{"formula": "monoclinic Al1 In4 Sb5", "sg": "Cm", "xc": "GGA-PBE", "remark": "doubtful: the gap is so narrow that the bands may be crossed or inverted", "computed smallest direct gap [eV]": 0.036}
{"formula": "orthorhombic Ca2 Ge4 Hf1 Mg2 Sc1", "sg": "Amm2", "case": "+1.6% biaxial strain in the (001) plane", "xc": "GGA-PBEsol", "lattice constant a [Å]": 4.162, "lattice constant b [Å]": 10.41, "lattice constant c [Å]": 9.725, "density [g/cm³]": 5.065, "mean distance to the nearest neighbour [Å]": 2.730, "shortest distance from Ge to its first shell of neighbours [Å]": 2.468}
{"formula": "trigonal Mo2 Nb1 Se8 W1", "sg": "P3m1", "case": "-1% biaxial strain in the (0001) plane", "xc": "rev-vdW-DF2", "density of states within about 0.4 eV of the Fermi level [states/eV per atom]": 0.228}
{"formula": "B3 MgO", "xc": "SCAN", "remark": "without LO-TO splitting", "highest zone-center phonon [cm-1]": 519, "observed": "MgO (rocksalt, Fm-3m): highest zone-centre phonon = 396.5 cm⁻¹ (single crystal, 295 K, infrared reflectance)"}